Formula & Space group & System & Functional & Remark & Result & experiment \\
\hline
rutile-type VF$_{2}$ & - & +1% biaxial strain parallel to (001) & r²SCAN0 & - & highest spin moment of any atom 2.739 μ_B & - \\
MoReS2Te2 & Imm2 & +2.4% biaxial strain in the (001) plane & GGA-PBEsol & - & atomic volume 21.6 Å³/atom & - \\
Al3PAs2 & P3m1 & - & GGA-PBE & - & directional harmonic mean hole mass ⟨1/m$_{h}$*⟩⁻¹ 0.265 mₑ & - \\
ZrTi$_{2}$O & Cmmm & - & PET-OMAD-S (machine-learned potential) & - & atomic volume 14.6 Å³/atom & volume = 15.04 Å³/atom (diffraction) \\
ordered InP$_{0.8}$As$_{0.2}$ & R3m & - & PET-MAD-S 1.6 (machine-learned potential) & - & ΔH$_{f}$ -0.37 eV per atom & - \\
RbMnSb & P4/nmm & -1.5% biaxial strain parallel to (001) & GGA-PBEsol & - & strain perpendicular to the (001) plane 1.699 % & - \\
GaSc3N4 & Pmmm & - & GGA-PBEsol & - & volumetric mass density 5.003 g/cm3; mean nearest-neighbour distance 2.190 Å; a 3.128 Å; unit cell dimension b 4.458 Å; cell parameter along the c axis 6.202 Å; mean distance d$_{avg}$ of the 6 nearest atoms from the Ga site 2.192 Å & - \\
MgInTe$_{2}$I & P2/m & - & GGA-PBE & - & theoretical E$_{g}$ 0.00 eV & - \\
Ta2TiW2C5 & C2/m & - & r²SCAN & - & volumetric mass density 13.03 g/cm3; mean nearest-neighbour distance 2.149 Å; a 10.36 Å; unit cell dimension b 3.108 Å; cell parameter along the c axis 7.608 Å; β (conventional cell) 119.3 degrees & - \\
hexagonal GeSb$_{2}$Te$_{4}$ & - & - & DFT-LDA & - & ΔH$_{f}$ -0.10 eV per atom & formation enthalpy = -0.1172 eV/atom (layered tetradymite-like, 298 K, silver-saturated, extrapolated from 455-505 K, EMF of galvanic cells) \\
Ca4BiAs & I4mm & - & GGA-PBE & without LO-TO splitting & highest-frequency Γ mode without LO–TO splitting 225 cm^-1 & - \\
InAs & Immm & - & r²SCAN & - & atomic volume 23.0 Å³/atom & InAs (F-43m): volume = 27.79 Å³/atom (diffraction) \\
TiHfS2Se2 & - & sheet & r²SCAN & - & VBM depth below vacuum 5.83 eV & - \\
HoNi6Ge4Si2 & P6/mmm & - & GGA-PBE & - & atomic volume 13.5 Å³/atom & - \\
SrZn2P2 & P-3m1 & +4.5% shear strain between [11-20] and [0001] & GGA-PBEsol & - & directional harmonic mean hole mass ⟨1/m$_{h}$*⟩⁻¹ 0.223 mₑ; strain-induced change in total energy 4.513 meV per atom; tangential stress 1.635 GPa & - \\
In$_{2}$Ga$_{2}$AlAs$_{5}$ & R3m & ordered, space group R3m, 14% unlike pairs & r²SCAN & - & total energy with respect to the R3m configuration with 43% unlike-atom pairs -0.757 meV per atom & - \\